Calculated properties

DFT (PBE) run on CsPd2PbSn [I4mm] finished: heat of formation = -0.3 eV atom⁻¹
r2SCAN meta-GGA run on cubic NpSn₃ [Pm-3m] finished: heat of formation = -0.3 eV atom⁻¹
r2SCAN meta-GGA run on rhombohedral BaSiO₃ [R-3m] finished: heat of formation = -3.0 eV atom⁻¹; vs expt.: BaSiO3 (P212121): formation enthalpy = -1623 kJ/mol, or -3.365 eV/atom (tabulated standard value)
r2SCAN meta-GGA run on Sc3IrGa3Ge2 [Ima2] finished: heat of formation = -0.7 eV atom⁻¹
r²SCAN+rVV10 run on tetragonal Hf₂SnSb₃ [P-4m2] finished: heat of formation = -0.4 eV atom⁻¹
r²SCAN+rVV10 run on orthorhombic LaBSe₃ [Pna2₁] finished: heat of formation = -1.3 eV atom⁻¹
r2SCAN meta-GGA run on Be3Al2Si6O18 [P6/mcc] finished: heat of formation = -3.1 eV atom⁻¹; vs expt.: formation enthalpy = -9007 kJ/mol (beryl, 298 K)
r2SCAN meta-GGA run on cubic LiMg₂Si [Fm-3m] finished: heat of formation = 0.0 eV atom⁻¹
r2SCAN meta-GGA run on orthorhombic LaPd [Cmcm] finished: heat of formation = -0.8 eV atom⁻¹; vs expt.: formation enthalpy = -150 kJ/mol (298 K, high temperature calorimetry)
r²SCAN+rVV10 run on insizwaite (PtBi₂) finished: heat of formation = -0.3 eV atom⁻¹
r²SCAN+rVV10 run on W7Tc8 [Fm-3m] finished: heat of formation = 0.8 eV atom⁻¹
HSE06+D3 run on triclinic CdAl₂PoTe₃ [P1] finished: heat of formation = -0.5 eV atom⁻¹
DFT (PBE) run on tetragonal CsLiIr₄Si₄ [P4/mmm] finished: heat of formation = -0.6 eV atom⁻¹
r²SCAN+rVV10 run on monoclinic CsSbO₂ [C2/c] finished: heat of formation = -1.7 eV atom⁻¹
r²SCAN+rVV10 run on cubic Hg [Fm-3m] finished: heat of formation = 0.0 eV atom⁻¹
r²SCAN+rVV10 run on ZnO [P42/mnm] finished: heat of formation = -1.6 eV atom⁻¹; vs expt.: ZnO (P63mc): formation enthalpy = -83.17 kcal/mol, or -1.803 eV/atom (powder, 298 K, inactive, BET 0.5 m2/g)
r2SCAN meta-GGA run on cubic Na₃SbS₄ finished: heat of formation = -0.9 eV atom⁻¹
r2SCAN meta-GGA run on hexagonal ThNb₆Sn₆ [P6/mmm] finished: heat of formation = -0.3 eV atom⁻¹
r2SCAN meta-GGA run on tetragonal LiMgPd [P4/nmm] finished: heat of formation = -0.4 eV atom⁻¹
r2SCAN meta-GGA run on tetragonal PuNi₂Si₂ [I4/mmm] finished: heat of formation = -0.7 eV atom⁻¹
BEEF-vdW run on trigonal K₂NaTlV₂O₆F₂ [P-3m1] finished: heat of formation = -2.4 eV atom⁻¹
r²SCAN+rVV10 run on CsRbS2 [Pmmn] finished: heat of formation = -1.1 eV atom⁻¹
r2SCAN meta-GGA run on BaCu4S3 [Cmcm] finished: heat of formation = -0.8 eV atom⁻¹
r²SCAN+rVV10 run on Cs4ICl3 [Im-3m] finished: heat of formation = -2.2 eV atom⁻¹